Within r2SCAN, w-BN (P63mc) (+0.5% biaxial strain in the (11-20) plane) (remark: without LO-TO splitting) is found to have a highest zone-center phonon of 1136 cm⁻¹. Experiment gives unstrained BN (hexagonal, AA' stacking, P63/mmc) a highest zone-centre phonon of 1366 cm⁻¹ (Raman spectroscopy). Within HSE06, RbLi2YCl6 (R-3) (remark: without LO-TO splitting) is found to have a highest zone-center phonon of 314 cm⁻¹. Within r2SCAN, Pb3O4 (Pbam) (remark: without LO-TO splitting) is found to have a highest zone-center phonon of 516 cm⁻¹. When Pb3O4 (minium, P42/mbc) is measured, the highest zone-centre phonon is 548 cm⁻¹ (powder, 295 K, micro-Raman). ScHf2Ir3 (P4/mmm, No. 123) was studied in PET-OMAD-S (machine-learned potential) (remark: without LO-TO splitting), where its highest zone-center phonon equals 264 cm⁻¹. HRhS2 (Pmn2_1, No. 31) ((010) in-plane biaxial strain of +2%) was studied in BEEF-vdW (remark: without LO-TO splitting), where its highest zone-center phonon equals 2585 cm⁻¹. Sr2Li2CoO2S2 (I4/mmm, No. 139) was studied in PBEsol (remark: without LO-TO splitting), where its highest zone-center phonon equals 568 cm⁻¹. Within HSE12, L12 tantalum trialuminide (remark: without LO-TO splitting) is found to have a highest zone-center phonon of 343 cm⁻¹. WPt2 (Immm, No. 71) ((001) in-plane biaxial strain of +1%) was studied in EAM (force field) (remark: without LO-TO splitting), where its highest zone-center phonon equals 137 cm⁻¹. Ba2Cu2STeSe (Cm, No. 8) ((001) in-plane biaxial strain of +1%) was studied in r2SCAN (remark: without LO-TO splitting), where its highest zone-center phonon equals 252 cm⁻¹. CsSbTe2 (R-3m) was studied in PET-OMAD-S+D3(BJ) (machine-learned potential) (remark: without LO-TO splitting), where its highest zone-center phonon equals 159 cm⁻¹. In4N2PSb (P3m1) (-3% biaxial strain in the (0001) plane, other dimensions held) was studied in r2SCAN (remark: without LO-TO splitting), where its highest zone-center phonon equals 526 cm⁻¹. Within PBEsol, AgMg2GaTe4 (I-42m, No. 121) (remark: without LO-TO splitting) is found to have a highest zone-center phonon of 260 cm⁻¹. Within r2SCAN, CaHfN2 (P4/nmm, No. 129) (remark: without LO-TO splitting) is found to have a highest zone-center phonon of 764 cm⁻¹. Within optB88-vdW, CdSc3N (Pm-3m, No. 221) (remark: without LO-TO splitting) is found to have a highest zone-center phonon of 431 cm⁻¹. Within MACE-MPA-0 (machine-learned potential), Sc3P2Se (Immm, No. 71) (at the lattice parameters of Sc3As2Se) (remark: without LO-TO splitting) is found to have a highest zone-center phonon of 285 cm⁻¹. Within PET-OMat-S+D3(BJ) (machine-learned potential), KSbSe2 (R-3m, No. 166) (remark: without LO-TO splitting) is found to have a highest zone-center phonon of 185 cm⁻¹.